Computed values

NaCrSe2 (space group C2/m, No. 12) by DFT-PBE (remark: not the ground state) => V/N 21 Å^3/atom [experiment: NaCrSe2 (R-3m): volume = 20.34 Å³/atom (4 K, diffraction)]
In3AlB2N6 (space group Cm) by DFT (r2SCAN) => V/N 11 Å^3/atom
MnVN2 (space group R-3m) by MACE-MPA-0 (machine-learned potential) => V/N 8 Å^3/atom
Sn3N4 (space group P31c, No. 159) by PET-OMAD-S (machine-learned potential) => V/N 17 Å^3/atom
η-Cu2In (space group P63/mmc) by MACE-MPA-0 (machine-learned potential) => V/N 16 Å^3/atom
tetragonal WSi2, uniaxial [100] strain of -0.75% by rSCAN => V/N 13 Å^3/atom [experiment: unstrained WSi2 (I4/mmm): volume = 13.48 Å³/atom (diffraction)]
MgZnSiO4 (space group Imma, No. 74), -0.8% biaxial strain parallel to (001) by DFT-PBEsol => V/N 10 Å^3/atom
Sn3Pb3P8 (space group P-6), at 1 GPa by SevenNet-l3i5 (machine-learned potential) => V/N 26 Å^3/atom